With GGA-PBEsol, we obtain for Ba4Cu2S3 [P-3m1, trigonal] a magnetic moment per atom of 0.00 μB per atom.
With r²SCAN, we obtain for KOs(PO4)2 [C2/m] a magnetic moment per atom of 0.00 μB per atom.
Calculations on CaBe2N2 [I4/mcm] with r²SCANh yield a magnetic moment per atom of 0.00 μB per atom.
Calculations on VRe2Al [Fm-3m, cubic] with r²SCAN yield a magnetic moment per atom of 0.00 μB per atom.
Calculations on LaCu3Ga4O12 [Im-3, cubic] with r²SCAN yield a magnetic moment per atom of 0.00 μB per atom.
With r²SCAN+rVV10, we obtain for NaCu2InI6 [R3, rhombohedral] a magnetic moment per atom of 0.00 μB per atom.
With r²SCAN, we obtain for Rb2CuAuF8 [Fmmm, orthorhombic] a magnetic moment per atom of 0.00 μB per atom.
With r²SCAN, we obtain for La8Ni4Ga4I3 [P-6m2, hexagonal] a magnetic moment per atom of 0.00 μB per atom.
Calculations on BaB2O4 [Pnnm] with r²SCAN yield a magnetic moment per atom of 0.00 μB per atom.
Calculations on Y4MgNi2BiF [I4/mcm] with r²SCAN (remark: the magnetic order is undecided) yield a magnetic moment per atom of 0.19 μB per atom.
Calculations on Cu2TiO3 [C2/m, monoclinic] with HSE yield a magnetic moment per atom of 0.00 μB per atom.
With r²SCAN, we obtain for Pb2TiVO6 [I4mm, tetragonal] a magnetic moment per atom of 0.00 μB per atom.
Calculations on Ca2Bi4O7I2 [Cm] with r²SCAN+rVV10 yield a magnetic moment per atom of 0.00 μB per atom.
Calculations on CeSc4GaAl4 [R-3m, rhombohedral] with r²SCAN yield a magnetic moment per atom of 0.00 μB per atom.
Calculations on epsilon-Bi2O3 with r²SCAN yield a magnetic moment per atom of 0.00 μB per atom.
Calculations on Fe4Pd [R-3m] with r²SCAN yield a magnetic moment per atom of 2.41 μB per atom.
Calculations on MoSBr [F-43m, cubic] with r²SCAN+D4 yield a magnetic moment per atom of 0.00 μB per atom.
With r²SCAN+rVV10, we obtain for CsPS3 [C2221, orthorhombic] a magnetic moment per atom of 0.00 μB per atom.
With r²SCAN+U, we obtain for NiFe2F6 [P1, triclinic] a magnetic moment per atom of 0.67 μB per atom.
With r²SCAN+U, we obtain for NiMn2F6 [P42/mnm, tetragonal] a magnetic moment per atom of 0.00 μB per atom.
With r²SCAN, we obtain for PdHg [Imma, orthorhombic] a magnetic moment per atom of 0.00 μB per atom.
With r²SCAN, we obtain for Ni2ZnSe [I4/mmm, tetragonal] a magnetic moment per atom of 0.00 μB per atom.
Calculations on Ti4P3 [I-43d, cubic] with GGA-PBE yield a magnetic moment per atom of 0.00 μB per atom.
With r²SCAN, we obtain for La2NiMnO6 [Fm-3m, cubic] a magnetic moment per atom of 0.50 μB per atom. Measurements on La2NiMnO6 (B-site ordered monoclinic double perovskite, P21/c) find a saturation moment per atom of 0.425 μB (ceramic, 10 K, SQUID-VSM magnetometry).